Computed values

Calculations on a (111) slab of In<sub>3</sub>Co (P4<sub>2</sub>/mnm) with RPBE (remark: relaxed again to a volume 9% larger than its try's) yield a ΔE_CO* (RPBE) of -1.85 eV, a ΔE_COOH* (RPBE) of -0.78 eV and an E<sub>ads</sub>(CO) − E<sub>ads</sub>(COOH) (RPBE) of -1.06 eV. Calculations on a (11-20) slab of Pd<sub>4</sub>La<sub>3</sub> (R-3) with DFT (r2SCAN) yield a work function φ of 3.3 eV. Calculations on Sc2Zn2In (P4/mbm) with DFT (r2SCAN) yield a shear modulus of 39 GPa and an E of 101 GPa. As measured, Bi2Te3 (R-3m) has a volume of 33.87 Å³/atom (diffraction). With DFT (r2SCAN), we obtain for rhombohedral Bi<sub>2</sub>Te<sub>3</sub> (R-3m) an average volume per atom of 36 A^3/atom. As measured, Ta2O5 (phase not stated) has a band gap of 3.9 eV. Calculations on B-Ta<sub>2</sub>O<sub>5</sub> (C2/c) with an optimally tuned hybrid with spin-orbit coupling yield a calculated E<sub>gap</sub> of 5.2 eV. Calculations on AgYbGe (P-62m) with DFT (PBEsol) yield a magnetic moment of 0.0 Bohr magnetons per atom. With DFT (r2SCAN), we obtain for Cu2GeTe2S (Imm2) a bulk elastic modulus of 61 GPa. Calculations on orthorhombic LaInO3 (Pnma) with r2SCAN+rVV10 yield an interband spacing to the next-higher band at the electron band edge of 1.82 eV, a closest approach in energy of the top valence band to the next lower band around the VBM of 0.00 eV, an effective hole mass m<sub>h</sub>* along the direction of smallest mass of 0.72 m_e, a hole effective mass in the heaviest direction of 6.00 m_e, an absolute VBM offset between spin channels of 0.00 eV and a separation ΔE between the top valence band and the next lower band at the hole band edge of 0.15 eV. With the study of a defect (r2SCAN, against HSE06's band edges), we obtain for Te on W's site in Zn2WO4 (C2/c) an E<sub>form</sub> (mid-gap Fermi level, growth conditions favoring the defect) of 5.15 eV and an E<sub>form</sub> (lowest-energy defect site, midgap E<sub>F</sub>, growth conditions favouring the defect) of 5.15 eV. Calculations on 1T-CoTe<sub>2</sub> with r2SCAN+rVV10 yield a magnetic moment of 0.0 Bohr magnetons per atom. Calculations on a (114) slab of chalcopyrite ZnGeSb<sub>2</sub> with DFT (r2SCAN) yield a γ<sub>surf</sub> of 0.6 J/m^2. With DFT (r2SCAN), we obtain for Mo<sub>17</sub>CoN<sub>36</sub> (R3m) an average volume per atom of 9 A^3/atom. Calculations on SrCu2Ga (R-3m) with r2SCAN+rVV10 yield a formation enthalpy of -0.3 eV per atom. With RPBE, we obtain for the (110) surface of half-Heusler HfCoBi (F-43m) a ΔE_N (RPBE) of -0.97 eV. With r2SCAN+rVV10, we obtain for a (10-13) slab of Bi<sub>2</sub>Sc<sub>3</sub>Se (P6<sub>3</sub>/mmc) a γ<sub>surf</sub> of 1.0 J/m^2. Calculations on a (20-1) slab of Zn<sub>2</sub>Ba<sub>3</sub>P<sub>4</sub> (C2/m) with DFT (r2SCAN) yield a VBM depth below vacuum of 1.9 eV. Calculations on a (012) slab of PdNi<sub>3</sub>Si<sub>4</sub> (P2<sub>1</sub>/m) with DFT (r2SCAN) (remark: on (012), next to Si) yield an energy of dissociatively adsorbed H<sub>2</sub>O with adjacent fragments, using the r²SCAN functional of -2.06 eV. With DFT (r2SCAN), we obtain for a (20-1) slab of HgAuK<sub>2</sub> (P2<sub>1</sub>/m) a work function φ of 2.1 eV. Calculations on SmI<sub>3</sub>O<sub>9</sub> (P2<sub>1</sub>/c) with hybrid DFT (HSE06) (remark: 4f levels left out) yield a calculated E<sub>gap</sub> of 5.0 eV. With r2SCAN+rVV10, we obtain for TlMgCa (Pnma) a magnetic moment of 0.0 Bohr magnetons per atom. With DFT (PBEsol), we obtain for Ru5Rh4 (I4/mmm) a bulk elastic modulus of 322 GPa. Calculations on a (110) slab of Al<sub>2</sub>TeSe<sub>2</sub> (I4<sub>1</sub>md) with DFT (r2SCAN) (remark: may be polar) yield a γ<sub>surf</sub> of 0.6 J/m^2. With DFT (r2SCAN), we obtain for a (001) slab of La<sub>2</sub>O<sub>2</sub>Te (I4/mmm) a γ<sub>surf</sub> of 0.7 J/m^2. Calculations on a (100) slab of MnCaC (P4<sub>2</sub>/nnm) with RPBE yield a DFT-RPBE adsorption energy E<sub>ad</sub> of molecularly adsorbed N<sub>2</sub> of -1.75 eV.